First-principles data

Formula & Symmetry & System & lab value & Method & Remark & Result \\
\hline
RbKCo4Te4 & C2/m & spins alternating (110) planes & - & DFT (LDA) & doubtful: it includes the strain energy of another functional's geometry & total energy with respect to the ferromagnetically initialised solution -13.16 meV per Co atom \\
RhCo3Ni2Al6 & I4/mmm & - & - & MACE-MPA-0 (machine-learned potential) & - & c44 120.4 GPa; Hill-averaged Poisson ratio 0.289; longitudinal sound speed in the polycrystalline material 6.861 km/s; isotropic aggregate VS 3.736 km/s; ΘD (elastic) 540.3 K \\
yttrium pyrosilicate & Fd3̄m & +1% [110] uniaxial strain & unstrained Y2Si2O7 (C2/m): volume 12.91 Å³/atom (100 K, diffraction) & DFT (r2SCAN) & - & mean atomic volume 10 Å3/atom \\
CSe2 & Pbcn & - & - & DFT (r2SCAN) & - & reciprocal of the direction-averaged inverse hole effective mass 0.965 m_e \\
Ga₅InSe₃Te₃ & Cm & - & - & PET-OMat-S+D3(BJ) (machine-learned potential) & - & ΔHf -0.4 eV atom⁻¹ \\
LaNiSi & I41md & - & - & SevenNet-0 (machine-learned potential) & - & mean atomic volume 20 Å3/atom \\
Cu₂Ni₅V & I4/mmm & (001) plane strained biaxially by -1.2% & - & DFT (r2SCAN) & - & mean atomic volume 11 Å3/atom \\
Al5Ag & Pmma & - & - & PET-OMat-S (machine-learned potential) & without LO-TO splitting & highest optical phonon frequency at Γ 325 cm⁻¹ \\
AgSnU & P6₃/mmc & - & - & DFT-PBEsol & - & DOS within ~0.2 eV of EF 1.403 states/eV per atom; spin polarization near EF 45.58 %; VRH shear modulus G 46.34 GPa; Young's modulus E in the Hill approximation 120.8 GPa; c11 159.0 GPa; c12 94.80 GPa \\
PbRuO3 & P21/m & at 6 GPa & - & rVV10 & - & calculated energy gap 0.2 eV \\
Cd₃MnS₂Se₂ & R3̄m & - & - & DFT-PBEsol & - & magnetic moment 0.6 μ_B/atom \\
NbMoWReSe8 & Pmm2 & - & - & r2SCAN+D3(BJ) & - & mean atomic volume 21 Å3/atom \\
Ca₂Ge₃InIr₄ & P4̄m2 & - & - & DFT (r2SCAN) & - & mean atomic volume 19 Å3/atom \\
C₂N₂V₃W & P6̄m2 & - & - & PBEsol+DMFT & - & maximum PM-phase persistent d-shell moment 0.340 Bohr magnetons; maximum short-time (τ = 0) d-shell moment 1.802 Bohr magnetons; quasiparticle mass renormalisation 1.382 \\
Ag₅Pd₄ & Immm & - & - & hybrid DFT (HSE06) & - & DOS within ~0.2 eV of EF 0.230 states/eV per atom \\
H₂HfSe & R3m & - & - & DFT-PBEsol & doubtful: the gap is so narrow that the bands may be inverted & electron band mass 0.29 m_e \\
theta-aluminum oxide & - & uniaxially strained by +3.6% along [100], zero transverse strain & unstrained Al2O3 (θ, C2/m): band gap 7.4 eV & WC & - & calculated energy gap 4.3 eV \\
C₂₄H₁₈N₆ & P1̄ & external pressure of 1.5 GPa & - & rVV10 & doubtful: the cell isn't fully relaxed; without LO-TO splitting & highest optical phonon frequency at Γ 3199 cm⁻¹ \\
CoNiSi & P4/nmm & lattice fixed to that of RuCoSi & - & DFT-PBEsol & - & bulk modulus B0 153 GPa \\
Au2Ag6Sb & Immm & - & - & BEEF-vdW & - & mean atomic volume 19 Å3/atom \\
HfPt₂S₆ & C2/m & - & - & MS-PBEl & doubtful: it includes the strain energy of another functional's geometry & ΔHf -0.7 eV atom⁻¹ \\
CsO₂Sm & R3̄m & - & - & MACE-MPA-0 (machine-learned potential) & - & VRH shear modulus G 37.24 GPa; Young's modulus E in the Hill approximation 94.42 GPa; c11 155.0 GPa; c12 47.53 GPa; c13 25.34 GPa; c33 114.6 GPa \\
Ag₂C₂MgO₆ & P3̄ & - & - & r2SCAN+rVV10 & - & ΔHf -1.4 eV atom⁻¹ \\
GaSeTeTl & R3m & - & - & r2SCAN+D3(BJ) & - & VRH shear modulus G 13.80 GPa; Young's modulus E in the Hill approximation 34.91 GPa; c11 62.63 GPa; c12 19.04 GPa; c13 12.05 GPa; c33 29.28 GPa \\
Nb4W2CoCu & R-3m & - & - & SevenNet-0 (machine-learned potential) & without LO-TO splitting & highest optical phonon frequency at Γ 211 cm⁻¹ \\
Ca₂GaNaO₄ & I4̄2m & - & - & DFT (LDA) & - & mean atomic volume 14 Å3/atom \\
Mn₆N₂SiZn & P4/mmm & - & - & MACE-MPA-0 (machine-learned potential) & without LO-TO splitting & highest optical phonon frequency at Γ 578 cm⁻¹ \\
magnetite (ferroferric oxide) & Fd3̄m & [110]–[001] shear strain: +1.5% & - & DFT (r2SCAN) & doubtful: the cells may differ in a second way, such as a distortion that only some of them made, so their differences needn't come from the stated change & mean distance to the closest neighbouring atom 1.923 angstrom; min. O–1NN distance 1.872 angstrom; distance from oxygen to the furthest atom in its first coordination sphere 2.059 angstrom \\
Ag₂TiV₃Zr₆ & Cmmm & - & - & DFT-PBEsol & doubtful & mean atomic volume 19 Å3/atom \\
CoRhAs2 & Pmc21 & - & - & PET-OMat-S (machine-learned potential) & without LO-TO splitting & highest optical phonon frequency at Γ 274 cm⁻¹ \\
PtRu₂Ti & P2₁/m & - & - & hybrid DFT (HSE06) & - & DOS within ~0.2 eV of EF 0.677 states/eV per atom \\
Co₅Fe₂Ni₃ & P3m1 & - & - & PET-OMat-S (machine-learned potential) & - & mean atomic volume 11 Å3/atom \\